Computed values

Crystal & Symmetry & Case & Functional & Calculated band gap [eV] & experiment \\
\hline
tetragonal NiRu & P4/mmm, no. 123 & +3% uniaxial strain along [100], other dimensions held & LDA & 0.0 & - \\
Ca2Br3Cl & Pm & +2.4% uniaxial strain along [001] & HSE06@PBE & 6.0 & - \\
SrAl2ZrO6 & I-42m & - & r²SCAN & 3.2 & - \\
BiSbS$_{3}$ & - & nanosheet, -0.8% biaxial strain in its plane & HSE06@PBE & 1.5 & - \\
tetragonal ordered InSb$_{0.5}$As$_{0.5}$ & P-4m2, no. 115 & +3% biaxial strain in the (001) plane, other dimensions held & GGA-PBEsol & 0.0 & InSb0.5As0.5 (alloy, zinc blende, F-43m): band gap = 0.11 eV (film, 5 K, magneto-infrared transmission) \\
CdZn3O4 & P-4m2 & - & PBE0@PBE & 2.5 & CdZn3O4 (alloy, P63mc): band gap = 2.46 eV (film, near-band-edge luminescence) \\
Ir2Cu & I4/mcm & - & GGA-PBEsol & 0.0 & - \\
MoSSe & - & nanosheet & HSE06@PBE & 2.1 & - \\
Tl2ClI & Amm2 & -1.6% biaxial strain in the (001) plane & HSE06@PBE & 2.0 & - \\
In6Ga2Se5S3 & Pm & - & HSE06@PBE & 1.2 & - \\
monoclinic Ni$_{6}$PtCoSi$_{4}$ & Pm, no. 6 & -0.8% uniaxial strain along [010] & GGA-PBE & 0.0 & - \\
orthorhombic ordered Zr$_{0.25}$Ti$_{0.75}$O$_{2}$ & C222, no. 21 & -3% uniaxial strain along [001] & GFN1-xTB (tight binding) & 1.7 & - \\
trigonal ordered ZnS$_{0.5}$Se$_{0.5}$ & P3m1, no. 156 & - & r2SCAN+D3(BJ) & 2.0 & - \\
Pb3SnS4 & P4/mmm & +1.6% biaxial strain in the (110) plane & PBE0 & 0.3 & - \\
TeSiO4 & Cmmm & - & r²SCAN & 0.4 & - \\
β-Si3N4 & P63/m & -1.5% uniaxial strain along [0001] & HSE06@PBE & 6.0 & unstrained Si3N4 (cubic spinel, Fd-3m): band gap = 4.8 eV (powder, soft X-ray absorption and emission spectroscopy) \\